Computed values

| crystal | symmetry | case | measured | functional | remark | result |
|---|---|---|---|---|---|---|
| Zn4GeTeSe4 | #87 | - | - | r2SCAN meta-GGA | - | ρ 6.359 g/cm3; average distance from each atom to its closest neighbor 2.606 Å; lattice parameter a 8.562 Å; length of lattice vector c 5.541 Å; ⟨d⟩ from the Zn site to its 6 NNs 2.723 Å |
| Mg2Sc2Hf | I4/mmm | - | - | r2SCAN meta-GGA | - | formation energy from the elements -0.05 eV per atom |
| Mg2TeO5 | #63 | - | - | r2SCAN meta-GGA | - | V/N 12.1 Å3/atom |
| Pt3Ni5 | #123 | - | - | AM05 | - | magnetic moment per atom 0.52 μ_B/atom |
| Ta3Nb | #63 | - | - | r2SCAN meta-GGA | - | lattice parameter a 6.629 Å; b-axis lattice constant 9.336 Å; length of lattice vector c 4.675 Å; ρ 14.60 g/cm3; average distance from each atom to its closest neighbor 2.848 Å; min. Ta–1NN distance 2.847 Å |
| antifluorite dipotassium hexachlororhenate | - | uniaxially strained by -1.5% along [001] | - | HSE06 hybrid DFT | not the ground state | magnetic moment per atom 0.33 μ_B/atom |
| Sr3SiO | Imma | +1% biaxial strain in the (100) plane, other dimensions held | unstrained Sr3SiO (Pnma): band gap 0.84 eV (powder, diffuse reflectance) | AK13 | - | calculated minimum direct band gap 1.010 eV |
| Ba2ScFeO6 | Fm-3m | - | - | DFT (PBEsol) | - | max. atomic spin moment m_s 2.212 μ_B |
| Au6CuAl2 | #12 | +3.6% (001) biaxial strain, out-of-plane dimension fixed | - | r2SCAN meta-GGA | - | density of states within about 0.2 eV of the Fermi energy 0.300 states/eV per atom; E_strain 29.11 meV/atom; half-trace of the in-plane stress tensor (compression negative) 7.035 GPa |
| Mg3Al3Si2TaO14 | #150 | - | - | HSE06 hybrid DFT | - | V/N 10.6 Å3/atom |
| PtNi2Ge4 | #166 | biaxial ε_∥ = -2.4%, (0001) plane | - | r2SCAN meta-GGA | - | density of states within about 0.2 eV of the Fermi energy 0.323 states/eV per atom; E_strain 16.19 meV/atom; half-trace of the in-plane stress tensor (compression negative) -7.340 GPa |
| Tl4HClBr2 | P2/m | on the lattice of Cs4HClBr2 | - | DFT (PBEsol) | - | average distance from each atom to its closest neighbor 2.891 Å; ⟨d⟩ from the Tl site to its 6 NNs 3.542 Å |
| Sc6YInAl4N12 | Cm | - | - | GW (G0W0 from r2SCAN) | - | calculated bandgap energy 3.34 eV |
| Na2LiSbS4 | #82 | I-4 ordered phase, 33% dissimilar pairs | - | DFT (PBEsol) | - | formation energy from the elements -0.55 eV per atom |
| CuZn2AlTe4 | Ama2 | - | - | optB86b-vdW | doubtful: it includes the strain energy of another functional's geometry | formation energy from the elements -0.35 eV per atom |
| Ni7Al | #225 | - | - | DFT-LDA | - | magnetic moment per atom 0.30 μ_B/atom |